{"formula": "Cs-Rb-Bi compound Cs₃Rb₃Bi₂", "sg": "P3m1", "case": "(112̄0) slab, film thickness 12.9 Å", "xc": "DFT-r2SCAN", "ionization potential (IP) [eV]": 2.25}
{"formula": "barium nickel fluoride BaNiF₄", "sg": "Cmc2₁", "case": "(010) slab, film thickness 21.6 Å", "xc": "DFT-PBEsol", "ionization potential (IP) [eV]": 5.58}
{"formula": "calcium iron oxide Ca₄FeO₅", "sg": "I4/m", "case": "(001) slab, film thickness 9.4 Å", "xc": "TASK", "ionization potential (IP) [eV]": 0.57}
{"formula": "potassium lithium chromium oxide KLiCrO₄", "sg": "I4̄", "case": "(100) slab, film thickness 8.3 Å", "xc": "HSE12s", "ionization potential (IP) [eV]": 8.11}
{"formula": "K2AgAuTe2", "sg": "P-6m2", "case": "(11-20) surface, 4.7 Å film", "xc": "DFT-HSE06", "ionization potential (IP) [eV]": 4.47}
{"formula": "lanthanum selenide LaSe₂", "sg": "P2₁/c", "case": "(001) slab, film thickness 16.8 Å", "xc": "HLE17", "ionization potential (IP) [eV]": 5.92}
{"formula": "K₂VCl₃F (010)", "sg": "Immm", "case": "film thickness 9.8 Å", "xc": "LDA+U", "remark": "not the ground state", "ionization potential (IP) [eV]": 3.79}
{"formula": "tin chloride SnCl₂", "sg": "C2/m", "case": "2D slab, 1L", "measured": "SnCl2 (Pnma): ionisation energy = 6.6 eV (film, UPS)", "xc": "DFT (LDA)", "remark": "doubtful: the cells may differ in a second way, such as a distortion that only some of them made, so their differences needn't come from the stated change", "ionization potential (IP) [eV]": 6.41}
{"formula": "CuBO₂ (110)", "sg": "I4̄2d", "case": "film thickness 15.2 Å", "xc": "HISS", "ionization potential (IP) [eV]": 6.42}
{"formula": "CaPS₃", "sg": "R3̄", "case": "2D slab, 1L", "xc": "SCAN+rVV10", "ionization potential (IP) [eV]": 7.15}
{"formula": "TiGeO₄ (110)", "sg": "C2/m", "case": "film thickness 10.5 Å", "xc": "DFT-HSE06", "ionization potential (IP) [eV]": 8.68}
{"formula": "KPbF₂Br (100)", "sg": "Cmcm", "case": "film thickness 5.9 Å", "xc": "HISS", "ionization potential (IP) [eV]": 7.68}
{"formula": "orthorhombic LuGaO₃ (100)", "case": "film thickness 8.3 Å", "xc": "HISS", "ionization potential (IP) [eV]": 7.80}
{"formula": "YInGaN3", "case": "(100) film, about 11 Å thick (on the ordered crystal's own axes), with P for the outermost N", "xc": "mBEEF", "ionization potential (IP) [eV]": 5.89}
{"formula": "CaAuAs", "sg": "P63mc", "case": "(11-20) surface, 8.8 Å film", "xc": "DFT (LDA)", "ionization potential (IP) [eV]": 4.44}
{"formula": "Ag₂Cu₂TeO₆ (010)", "sg": "C2/m", "case": "film thickness 4.4 Å", "xc": "DFT-r2SCAN", "remark": "not the ground state", "ionization potential (IP) [eV]": 5.55}
{"formula": "MgHg3S3Se", "sg": "R3m", "case": "(11-20) surface, 4.2 Å film", "xc": "DFT-r2SCAN", "ionization potential (IP) [eV]": 5.92}
{"formula": "Ba₂H₃I (112̄0)", "sg": "P3̄m1", "case": "film thickness 6.7 Å", "xc": "WC", "ionization potential (IP) [eV]": 3.81}
{"formula": "Zn₆S₅Se (101̄0)", "sg": "P31m", "case": "film thickness 5.7 Å", "xc": "r²SCAN+SOC", "ionization potential (IP) [eV]": 6.34}
{"formula": "copper cadmium gallium sulfide CuCd₂GaS₄", "sg": "Cm", "case": "(010) slab, film thickness 5.8 Å", "xc": "DFT-HSE06", "ionization potential (IP) [eV]": 5.69}
{"formula": "KIBr₂ (101̄0)", "sg": "R3̄m", "case": "film thickness 9.1 Å", "xc": "N12", "ionization potential (IP) [eV]": 5.74}
{"formula": "LiInSe2", "sg": "R-3m", "case": "(10-10) surface, 6.7 Å film", "xc": "DFT-PBEsol", "ionization potential (IP) [eV]": 5.72}
{"formula": "TlI-type TlBr", "case": "2D slab, 1L", "xc": "DFT (LDA)", "ionization potential (IP) [eV]": 5.53}
{"formula": "LiYS2", "sg": "I41/amd", "case": "(100) surface, 10.8 Å film", "xc": "HISS", "ionization potential (IP) [eV]": 6.33}
{"formula": "cubic CaZrF₆ (001)", "sg": "Fm3̄m", "case": "film thickness 4.3 Å", "xc": "HISS", "ionization potential (IP) [eV]": 11.29}
{"formula": "calcium oxide CaO₂", "sg": "Pna2₁", "case": "(010) slab, film thickness 7.2 Å", "xc": "DFT-PBEsol", "ionization potential (IP) [eV]": 4.22}
{"formula": "Te₂As₂S", "case": "2D slab", "xc": "DFT-r2SCAN", "remark": "doubtful: the k-points may have missed a band edge, or a crossing of bands", "ionization potential (IP) [eV]": 5.43}
{"formula": "barium tungsten nitride BaWN₃", "sg": "C2/m", "case": "(010) slab, film thickness 7.7 Å", "xc": "TASK", "ionization potential (IP) [eV]": 2.49}
{"formula": "Zn3Se2Te", "sg": "Cc", "case": "(010) surface, 18.4 Å film", "xc": "DFT-PBEsol", "ionization potential (IP) [eV]": 5.43}
{"formula": "barium thorium copper selenide Ba₂ThCu₂Se₅", "sg": "C2/m", "case": "(010) slab, film thickness 8.4 Å", "xc": "HSEsol", "ionization potential (IP) [eV]": 4.82}
{"formula": "K2PtCl6-type K₂TiCl₆ (111)", "case": "film thickness 11.2 Å", "xc": "HISS", "ionization potential (IP) [eV]": 8.29}
{"formula": "hafnium tin sulfide Hf₂SnS₆", "sg": "P3̄1m", "case": "2D slab, thickness of 3 layers", "xc": "TM", "ionization potential (IP) [eV]": 6.65}